Si3C2Ge (space group Pm) was studied in PET-OMat-S (machine-learned potential), where its VRH shear modulus G equals 90.78 GPa and its VRH Young's modulus equals 223.2 GPa.

Within LDA, AlBN2 (space group R3m) is found to have a VRH shear modulus G of 148.3 GPa, a VRH Young's modulus of 374.8 GPa, a second-order elastic constant C11 of 456.9 GPa, a second-order elastic constant C12 of 179.4 GPa and a second-order elastic constant C13 of 105.5 GPa.

TiIrCo2Si4 (titanium iridium cobalt silicide) (space group Pm) was studied in SevenNet-l3i5 (machine-learned potential), where its VRH shear modulus G equals 47.18 GPa, its VRH Young's modulus equals 125.7 GPa, its Poisson's ratio νH in the Hill approximation equals 0.332, its isotropic aggregate VP equals 4.952 km s⁻¹, its polycrystalline shear wave velocity equals 2.484 km s⁻¹ and its elastic Debye temperature θD equals 354.9 K.

Fe2MnNiB2 (iron manganese nickel boride) (space group Fmm2) was studied in PET-OMat-S (machine-learned potential), where its VRH shear modulus G equals 121.2 GPa and its VRH Young's modulus equals 308.0 GPa.

LaZnSbO (space group P4/nmm) was studied in SevenNet-l3i5 (machine-learned potential), where its VRH shear modulus G equals 16.77 GPa, its VRH Young's modulus equals 45.89 GPa, its second-order elastic constant C11 equals 100.7 GPa, its second-order elastic constant C12 equals 56.67 GPa, its second-order elastic constant C13 equals 42.56 GPa and its second-order elastic constant C33 equals 62.25 GPa.

Within PBEsol, In4P2AsSb (space group Cm) is found to have a VRH shear modulus G of 26.34 GPa, a VRH Young's modulus of 68.30 GPa, a Poisson's ratio νH in the Hill approximation of 0.296, an empirical Vickers hardness estimate of 3.978 GPa, an isotropic aggregate VP of 4.154 km s⁻¹ and a polycrystalline shear wave velocity of 2.235 km s⁻¹.

intermetallic In2NiSn (space group P4/mmm) was studied in PET-OMat-S (machine-learned potential), where its VRH shear modulus G equals 7.17 GPa, its VRH Young's modulus equals 20.66 GPa, its second-order elastic constant C11 equals 86.97 GPa, its second-order elastic constant C12 equals 47.83 GPa, its second-order elastic constant C13 equals 47.66 GPa and its second-order elastic constant C33 equals 68.31 GPa.

BaPbSn2O6 (barium lead tin oxide) (space group P4/mmm) was studied in PBE, where its VRH shear modulus G equals 82.70 GPa, its VRH Young's modulus equals 207.2 GPa, its second-order elastic constant C11 equals 251.6 GPa, its second-order elastic constant C12 equals 84.92 GPa and its second-order elastic constant C13 equals 81.96 GPa.

Within MACE-MPA-0 (machine-learned potential), InGaAlP3 (space group Cm) is found to have a VRH shear modulus G of 38.00 GPa and a VRH Young's modulus of 98.36 GPa.

Within r2SCAN, vacancy-ordered double perovskite Cs2SnCl6 is found to have a VRH shear modulus G of 6.45 GPa, a VRH Young's modulus of 16.39 GPa, a second-order elastic constant C11 of 18.13 GPa, a second-order elastic constant C12 of 8.77 GPa and a second-order elastic constant C44 of 8.00 GPa.

Within SevenNet-0 (machine-learned potential), Cu3Ni (space group Pm-3m) is found to have a VRH shear modulus G of 41.70 GPa, a VRH Young's modulus of 114.6 GPa, a second-order elastic constant C11 of 188.8 GPa, a second-order elastic constant C12 of 132.7 GPa, a second-order elastic constant C44 of 54.40 GPa and a Poisson's ratio νH in the Hill approximation of 0.374.

cubic BaSnO3 (space group Pm-3m) was studied in PET-OMat-S (machine-learned potential), where its VRH shear modulus G equals 87.35 GPa, its VRH Young's modulus equals 215.1 GPa, its second-order elastic constant C11 equals 247.9 GPa, its second-order elastic constant C12 equals 76.22 GPa, its second-order elastic constant C44 equals 88.35 GPa and its Poisson's ratio νH in the Hill approximation equals 0.231. Measurements on it find a shear modulus of 99.9 GPa (cubic, ceramic, 298 K, about 95% dense), a Young's modulus of 244 GPa (powder, ultrasonic pulse-echo) and a Poisson's ratio of 0.221 (polycrystal, 95% dense, ultrasonic pulse-echo).

Within MACE-MPA-0 (machine-learned potential), Cd5MnSe2Te4 (space group Cm) is found to have a VRH shear modulus G of 13.14 GPa and a VRH Young's modulus of 35.28 GPa.

Within PBEsol, CsAlSe2 (cesium aluminum selenide) (space group Fd-3m) is found to have a VRH shear modulus G of 6.35 GPa, a VRH Young's modulus of 17.81 GPa, a second-order elastic constant C11 of 34.51 GPa, a second-order elastic constant C12 of 28.72 GPa and a second-order elastic constant C44 of 10.65 GPa.

Within PBEsol, Cs3NbO8 (space group I-42m) is found to have a VRH shear modulus G of 11.83 GPa, a VRH Young's modulus of 31.40 GPa, a second-order elastic constant C11 of 65.05 GPa, a second-order elastic constant C12 of 22.80 GPa and a second-order elastic constant C13 of 15.79 GPa.

Within PET-MAD-S 1.6 (machine-learned potential), Hf2VNbN4 (hafnium vanadium niobium nitride) (space group P-6m2) is found to have a VRH shear modulus G of 183.1 GPa, a VRH Young's modulus of 446.6 GPa, a second-order elastic constant C11 of 519.8 GPa, a second-order elastic constant C12 of 164.3 GPa, a second-order elastic constant C13 of 102.5 GPa and a second-order elastic constant C33 of 610.9 GPa.